DFT results

Crystal, Symmetry, System, Method, Remark, Result, measured
γ′-Co3Ti, -, "+2.4% (110) biaxial strain, out-of-plane dimension fixed", DFT-LDA, -, theoretical band gap 0.00 eV, -
ScAsO3, R3m, on the lattice of YAsO3, DD-RSH-CAM+SOC, -, theoretical band gap 6.61 eV, -
ordered Sn0.125Ge0.75Si0.125, I-4, "+3% (001) biaxial strain, out-of-plane dimension fixed", DFT (PBEsol), -, lowest optical phonon frequency at Γ (imaginary shown as negative) 71.88 cm-1, -
Hf2S (hafnium sulfide), P-3m1, -, PET-OMAD-S (machine-learned potential), -, G_VRH 59.30 GPa; Young's modulus (Voigt–Reuss–Hill average) 154.1 GPa; elastic stiffness constant C11 203.8 GPa; elastic stiffness constant C12 67.00 GPa; elastic stiffness constant C13 104.7 GPa; elastic stiffness constant C33 195.9 GPa, -
Tl2SnHg2Te4 (thallium tin mercury telluride), C2/m, -, r2SCAN meta-GGA, -, E_form -0.23 eV/atom, -
intermetallic SrIn5, P6/mmm, +1.12% shear deformation between [11-20] and [0001], r2SCAN meta-GGA, -, DOS near EF (about ±0.2 eV) 0.469 states/eV per atom; E_strain 0.204 meV atom⁻¹; shear stress τ 0.206 GPa, -
La2Ge2Se, R-3m, +1.5% shear strain between [0001] and [11-20], DFT (PBEsol), -, DOS near EF (about ±0.2 eV) 0.366 states/eV per atom; E_strain 0.895 meV atom⁻¹; shear stress τ 0.764 GPa, -
ordered LiAlS1.5Se0.5, C2, -, r2SCAN+D3(BJ)-ATM, -, E_form -1.46 eV/atom, -
ordered Al1.5Ga0.5PN, I4/mmm, -, LDA (VWN), -, theoretical band gap 0.00 eV, -
BaMnWO6 (barium manganese tungsten oxide), P312, -, LAK, -, magnetic moment per atom 0.33 Bohr magnetons per atom, -
AsHTi, F-43m, -, BLYP, -, E_form -0.06 eV/atom, -
Ag2Se3Si, P21/c, -, PET-OMat-S (machine-learned potential), without LO-TO splitting, highest optical phonon frequency at Γ 438 cm-1, -
AgCuAl2Se4, I-42m, -, HSE06 hybrid DFT, -, me* 0.17 m_e, -
AlB2-type B2Sc, P6/mmm, uniaxial [0001] strain of +1.5%, HSE06 hybrid DFT, -, DOS near EF (about ±0.2 eV) 0.228 states/eV per atom; average electron speed at the Fermi level 7.329 10⁵ m/s; E_strain 2.778 meV atom⁻¹; applied uniaxial stress (σ > 0 for tension) 5.870 GPa, -
AuCuLiPSe4, I-4, -, SCAN0, -, theoretical smallest direct gap 2.390 eV, -
Cs2K2ZnSb2, R-3m, -, DFT (PBEsol), -, atomic volume 45.6 A^3/atom, -
BeZn3S4 (beryllium zinc sulfide), I-42m, -, r2SCAN meta-GGA, -, atomic volume 18.1 A^3/atom, -
AuLuSSrTe2, Cmcm, -, HSE06 hybrid DFT, -, theoretical smallest direct gap 1.588 eV, -
Cs2GaCl5, I4mm, -, DFT (PBEsol), -, theoretical smallest direct gap 3.495 eV, -
Br2IK, P63/mmc, -, WC, -, atomic volume 49.0 A^3/atom, -
Cs2KSc3Te6 (cesium potassium scandium telluride), C2/m, -, r2SCAN meta-GGA, -, lowest optical phonon frequency at Γ (imaginary shown as negative) 51.75 cm-1; average high-frequency dielectric constant 6.953; polarization-averaged long-wavelength refractive index 2.637, -
Ga4Te3Se, P3m1, at 3 GPa, r2SCAN+D3(BJ), -, atomic volume 26.6 A^3/atom, -
Cs2RhF5 (cesium rhodium fluoride), P4/mmm, -, HSEsol, -, bulk modulus 27 GPa, -
intermetallic CoNiAl4, P4/mmm, -, MS-PBEl, doubtful, ΔH_mix relative to CoAl2 (Fm-3m) and NiAl2 (Fm-3m) -2.934 meV atom⁻¹, -
CsOsF6, R-3, "+3% uniaxial strain along [1-100], other dimensions held", HSE06 hybrid DFT, -, magnetic moment per atom 0.38 Bohr magnetons per atom, -
TiMo2NbC4 (titanium molybdenum niobium carbide), Pmm2, -, HSE06 hybrid DFT, -, DOS near EF (about ±0.2 eV) 0.328 states/eV per atom, -
LiCu6Ge (lithium copper germanide), P-6m2, cell parameters taken from PdCu6Ge, HSE06 hybrid DFT, -, DOS near EF (about ±0.2 eV) 0.228 states/eV per atom, -
CaCl3PZn2, Pm, cell parameters taken from CaZn2PBr3, DFT (PBEsol), -, lowest optical phonon frequency at Γ (imaginary shown as negative) 36.37 cm-1, -
rock-salt NZr, -, -, DFT-LDA, -, atomic volume 11.6 A^3/atom, volume = 11.99 Å³/atom (diffraction)
Y2Ir2In, Immm, -, PET-OMat-S (machine-learned potential), -, atomic volume 21.7 A^3/atom, -
intermetallic HfFeGa5, P4/mmm, -, vdW-DF-cx, -, atomic volume 15.6 A^3/atom, -
Ti3Ir2PdGaAl2, Amm2, -, r2SCAN meta-GGA, -, DOS near EF (about ±0.2 eV) 0.264 states/eV per atom, -